PBEsol run on Al4Ga2Sb3As3 [Pmm2, orthorhombic] finished: hole mass (harmonic mean over directions) = 0.146 m_e, shear modulus (Hill average) = 33.83 GPa, Young's modulus (Hill average) = 85.58 GPa, Poisson's ratio (Hill average) = 0.265, Vickers hardness (empirical estimate) = 5.108 GPa
PET-OMAD-S (machine-learned potential) run on Sr2CdSi [Amm2] finished: shear modulus (Hill average) = 19.51 GPa, Young's modulus (Hill average) = 48.71 GPa, Poisson's ratio (Hill average) = 0.248, longitudinal speed of sound in a polycrystal = 3.679 km/s, transverse speed of sound in a polycrystal = 2.129 km/s, elastic Debye temperature = 225.3 K
MACE-MPA-0+D3(BJ) (machine-learned potential) run on GaIn5AsP3Sb2 [P1, triclinic] finished: energy of formation = -0.13 eV per atom
HISS run on ordered SrMg0.5Zn0.5 [P4/mmm, tetragonal], strained +3.38% in shear between [100] and [001] finished: density of states within about 0.2 eV of the Fermi level = 0.687 states/eV per atom, mean Fermi velocity = 4.395 10⁵ m/s, energy relative to the unstrained cell = 2.703 meV/atom, shear stress = 0.745 GPa
HSE06 run on CuAu2Fe [P4/mmm, tetragonal] finished: theoretical band gap = 0.00 eV
PBEsol run on AlMoTi2N2 [Imm2, orthorhombic], under 12 GPa pressure finished: density of states within about 0.2 eV of the Fermi level = 0.619 states/eV per atom
PBEsol run on InZn [P63/mmc, hexagonal] finished: volume = 20.7 Å³ per atom
WC run on TaIrSi [F-43m], -3% uniaxial strain along [111] finished: theoretical smallest direct gap = 1.212 eV
r2SCAN run on InAl3P4 [Amm2], at 3 GPa finished: lowest optical phonon at the zone centre (negative if imaginary) = 68.38 cm⁻¹, mean lattice thermal conductivity at 300 K = 37.97 W/(m K), mean lattice thermal conductivity at 300 K with a single isotope of each element = 38.05 W/(m K)
r2SCAN run on InAu5P [P4/mmm, tetragonal] finished: volume = 18.5 Å³ per atom
MACE-MPA-0 (machine-learned potential) run on corundum-type Ir2O3 finished: volume = 11.5 Å³ per atom
r2SCAN run on RuZnGa2 [P4/mmm] (remark: doubtful: it relaxed to a cell whose proportions differ from the given one's by over 8%; without LO-TO splitting) finished: top optical phonon = 218 cm⁻¹
PET-OMAD-S (machine-learned potential) run on Zn2CdSeTe2 [I-4m2, tetragonal] finished: shear modulus (Hill average) = 20.78 GPa, Young's modulus (Hill average) = 54.61 GPa, elastic constant C11 = 80.75 GPa, elastic constant C12 = 24.59 GPa, elastic constant C13 = 40.43 GPa, elastic constant C33 = 67.50 GPa
r2SCAN run on Ga3PAs2 [Pmm2] finished: theoretical band gap = 1.34 eV
r2SCAN run on BiY2O2 [I4/mmm, tetragonal], uniaxial [100] strain of +4.5%, laterally clamped finished: density of states within about 0.2 eV of the Fermi level = 0.128 states/eV per atom, uniaxial stress, positive in tension = 5.503 GPa
PBEsol run on HfBaAs2 [P63/mmc, hexagonal] finished: theoretical band gap = 0.00 eV
r²SCAN+rVV10 run on AgBO2 [C2/c, monoclinic] finished: lowest optical phonon at the zone centre (negative if imaginary) = 91.14 cm⁻¹, mean lattice thermal conductivity at 300 K = 17.30 W/(m K), mean lattice thermal conductivity at 300 K with a single isotope of each element = 17.57 W/(m K)
PBEsol run on m-NbLaO4, -1% equibiaxial strain in (010) (remark: without LO-TO splitting) finished: top optical phonon = 788 cm⁻¹ [experimental value: unstrained NbLaO4 (monoclinic fergusonite, C2/c): highest zone-centre phonon 803.4 cm⁻¹ (powder, 300 K, Raman spectroscopy)]
r²SCAN-L run on TiZr2Se4S2 [C2/m, monoclinic] (remark: doubtful: it includes the strain energy of another functional's geometry) finished: energy of formation = -1.49 eV per atom
PBEsol run on ilmenite-type ZnGeO3 (remark: without LO-TO splitting) finished: top optical phonon = 676 cm⁻¹
PET-OMAD-S (machine-learned potential) run on Al3CuAgPt [Pmm2, orthorhombic] finished: volume = 16.9 Å³ per atom
r2SCAN run on AlZn2NO2 [Cmc21, orthorhombic] finished: volume = 11.3 Å³ per atom
r2SCAN run on Y6Si3Te2S [C2/m, monoclinic] finished: mean distance from Te to its 6 nearest neighbours = 3.008 Å, mean distance from S to its 6 nearest neighbours = 2.860 Å
HSE06+D3(BJ) run on ordered GeTe0.5SSe0.5 [Cm, monoclinic] finished: mean electron mass = 0.46 electron masses
PET-MAD-S 1.6 (machine-learned potential) run on HfSi2C3 [Pmm2, orthorhombic] finished: shear modulus (Hill average) = 92.39 GPa, Young's modulus (Hill average) = 238.3 GPa, Poisson's ratio (Hill average) = 0.290, longitudinal speed of sound in a polycrystal = 7.064 km/s, transverse speed of sound in a polycrystal = 3.844 km/s, elastic Debye temperature = 557.9 K
MACE-MPA-0 (machine-learned potential) run on CdAuCsTe2 [Cmme, orthorhombic] finished: shear modulus (Hill average) = 5.39 GPa, Young's modulus (Hill average) = 14.51 GPa, Poisson's ratio (Hill average) = 0.345, longitudinal speed of sound in a polycrystal = 1.957 km/s, transverse speed of sound in a polycrystal = 0.952 km/s, elastic Debye temperature = 93.97 K
HSE06 run on AlNbTi [Imm2, orthorhombic] (remark: doubtful: it includes the strain energy of another functional's geometry) finished: energy of formation = -0.28 eV per atom
r2SCAN run on HfTiNbAu [P4mm] finished: energy of formation = -0.28 eV per atom
BEEF-vdW run on Ba2SeH2 [P-3m1, trigonal] finished: elastic constant C13 = 19.60 GPa, elastic constant C33 = 55.58 GPa, elastic constant C44 = 20.31 GPa, Poisson's ratio (Hill average) = 0.244, longitudinal speed of sound in a polycrystal = 3.573 km/s, transverse speed of sound in a polycrystal = 2.079 km/s
SevenNet-0 (machine-learned potential) run on Pt8Sc [I4/mmm, tetragonal] finished: bulk modulus = 207 GPa
PET-OMat-S (machine-learned potential) run on TaWMo4 [P-3m1] finished: lowest optical phonon at the zone centre (negative if imaginary) = 145.5 cm⁻¹
r2SCAN run on NbIr3 [Pm-3m] finished: bulk modulus = 340 GPa